| Compound | Space group | Functional | Result | experiment |
|---|---|---|---|---|
| Yb2Al4O | P-6m2 | r2SCAN | shear modulus 52.7 GPa; elastic modulus 125 GPa | - |
| BeRu₂Si | Fm3̄m | PBE | formation energy -0.53 eV/atom | - |
| RhAgCs₂Cl₆ | Fm3̄m | PBE | magnetization M 0.00 Bohr magnetons per atom | - |
| UNSe | P4/nmm | r2SCAN | formation energy -1.65 eV/atom | - |
| MgGaSe2Br | P3m1 | DD-r²SCANH with spin-orbit coupling | bandgap difference (lowest direct − fundamental, DD-r2SCANH) 0.00 eV | - |
| MnZn₃O₄ | Pmc2₁ | r²SCAN+U+rVV10 | spin-spiral energy gain over the lowest collinear state 0.0 meV per magnetic atom; angle away from parallel or antiparallel alignment for the spiral's nearest rotating spins 0.00 °; turn angle per unit length of the magnetic spiral 0 ° per nm | - |
| Nb₂F₉ | C2 | r2SCAN | cell volume per atom 16.1 Å³/atom | - |
| PtCeSi₂ | Cmcm | PBE | largest atom-resolved magnetic moment 0.43 μB; saturation magnetisation μ_0M_s 0.00 T; magnitude of the spin polarization at the Fermi level 0.0 %; energy advantage of parallel spin alignment over the best alternative arrangement -1 meV per magnetic atom | ordered moment 0.45 μB (for Ce, averaged over a spin-density wave, at 0.3 K, by neutron diffraction, on a polycrystal) |
| La3FeSb6 | Cmme | r2SCAN | largest atom-resolved magnetic moment 2.88 μB; saturation magnetisation μ_0M_s 0.00 T; magnitude of the spin polarization at the Fermi level 0.0 %; energy advantage of parallel spin alignment over the best alternative arrangement -128 meV per magnetic atom | - |
| Li₂SbO₄ | Imma | PBE | magnetization M 0.14 Bohr magnetons per atom | - |
| FeH₂F₅ | C2/c | r2SCAN | cell volume per atom 11.6 Å³/atom | - |
| orthorhombic zinc monoantimonide | Pbca | r2SCAN | cell volume per atom 24.4 Å³/atom | volume 24.41 Å³/atom (diffraction) |
| Ir₂LaB₂C | I4/mmm | r2SCAN | cell volume per atom 13.1 Å³/atom | - |
| Nb₈Ti₅Sc₃ | Pm3̄m | r2SCAN | cell volume per atom 18.5 Å³/atom | - |
| AlGa₂Te₃ | Cm | r²SCAN+rVV10 | volumetric mass density 4.92 g/cm³; crystal binding energy relative to isolated atoms 3.31 eV/atom | - |
| CsKS | P4/nmm | r2SCAN | volumetric mass density 3.12 g/cm³; formation energy ΔE_cp relative to the most competing phases 16 meV atom⁻¹ | - |